InSnTe2 [P4/mmm, #123], (001)-plane biaxial strain: +0.5%; r²SCAN (remark: without LO-TO splitting); highest phonon wavenumber at q = 0 (without LO–TO splitting): 99 cm^-1
WReSe4 [Pm]; r²SCAN+rVV10 (remark: doubtful: it includes the strain energy of another functional's geometry); formation enthalpy: -0.4 eV/atom
Li4MnCo3O8 [R-3m, #166]; HSEsol; highest spin moment of any atom: 1.987 μ_B
sodium arsenide [Fm-3m, #225]; PBE+D3; computed Eg: 0.3 eV
Ru2TaSn [Fm-3m, #225]; GGA-PBE; DOS near EF (about ±0.2 eV): 1.132 states/eV per atom; mean Fermi speed: 2.140 10⁵ m/s
greenockite (cadmium sulfide), [11-20], [0001] shear strain component = +2.25%; GGA-PBE (remark: without LO-TO splitting); highest phonon wavenumber at q = 0 (without LO–TO splitting): 281 cm^-1; vs experiment: CdS (F-43m): highest zone-centre phonon 246 cm⁻¹ (film, 4.1 nm, 100 K, in situ resonant Raman)
hexagonal MnPtGa [P6_3/mmc, #194], AFM stacking of FM (0001) layers; LDA; magnetization M: 0.0 μB per atom; vs experiment: MnPtGa (Ni2In type, P63/mmc): saturation moment per atom 0.8767 μB (powder, 4 K, VSM magnetometry)
PbTe [Fm-3m], at 4 GPa; WC; bulk modulus B: 67 GPa; vs experiment: PbTe (Fm-3m) at ambient pressure: bulk modulus 41.1 GPa (303 K)